Calculated properties

1. KAgPtF6 [P-31c]: r²SCAN shifted to the HSE06 gap zero-frequency electronic refractive index 1.71, high-frequency dielectric constant 2.91, refractive index at a wavelength of 589 nm 1.75, long-wavelength refractive-index anisotropy 0.042, Δn at 589 nm 0.048, reciprocal dispersive power 23
2. CoMn3O8 [R-3m]: DFT-HSE06 largest absolute integrated magnetization in any Mn atomic sphere 2.69 Bohr magnetons, largest absolute integrated magnetization in any Co atomic sphere 1.04 Bohr magnetons
3. BaSbSe2F [P-1]: r²SCAN+rVV10 elastic stiffness C45 -1.2 GPa, elastic stiffness C46 1.2 GPa, elastic stiffness C56 -0.1 GPa
4. BiFeO3 [C2/c]: DFT-r2SCAN Curie temperature 596 K, mean-field ordering temperature 820 K, Curie–Weiss θ -801 K, magnon energy bandwidth 97 meV [lab value: BiFeO3 (R3c): highest magnon energy 72.5 meV (at 5 K, by inelastic neutron scattering, on co-aligned single crystals)]
5. CCl4 phase III: r²SCAN+rVV10 electron effective mass m_e* along the b direction 3.2 m0, effective electron mass at 15° to the [101] direction 10 m0, effective electron mass at 14° to the [10−1] direction 15 m0
6. Ra2CuCl6 [P21/c]: r²SCAN+rVV10 site-projected magnetic moment of Cu 0.59 Bohr magnetons
7. C12H12BN8Tl [P-1]: r²SCAN+rVV10 elastic stiffness C11 22.4 GPa, elastic stiffness C12 7.6 GPa, elastic stiffness C13 10.9 GPa, elastic stiffness C22 23.5 GPa, elastic stiffness C23 5.6 GPa, elastic stiffness C33 31.4 GPa
8. C16H16S2 [P21/c]: r²SCAN+rVV10 conduction-band effective mass 2.30 m0
9. Nb3Rh4Pd [Pmma]: DFT-r2SCAN mean atomic volume 15 Å³/atom
10. Cu14AuZn [Amm2]: DFT-r2SCAN shortest Cu–Cu distance 2.50 Å, shortest Cu–Zn distance 2.56 Å, shortest Cu–Au distance 2.57 Å
11. CaAu6Sb2 [C2/m]: DFT-r2SCAN reflectance (λ = 450 nm) 54 %, reflectance (λ = 550 nm) 58 %, reflectance (λ = 633 nm) 59 %, reflectance (λ = 650 nm) 59 %
12. BaAlSi2 [Pnma]: DFT-r2SCAN heat of formation -0.3 eV atom⁻¹
13. Zr2RhPt5 [Pbam]: DFT-r2SCAN optical dielectric constant (real part, 633 nm) 12, imaginary relative permittivity (2nk) at 633 nm 28
14. Ni4AuZn3 [Pmma]: DFT-r2SCAN density of states at the Fermi energy including spin-orbit interaction 0.46 per eV per atom
15. YPSe3S [P-1]: r²SCAN+rVV10 average Bader charge of Y 1.98 e, average Bader charge of P 0.73 e, average Bader charge of Se -0.60 e, average Bader charge of S -0.91 e
16. AuAlAt4 [I-4]: DFT-HSE06 calculated direct band gap 2.28 eV, calculated electronic band gap E_g with SOC included 1.33 eV, calculated direct gap E_g,dir with spin-orbit coupling included 1.33 eV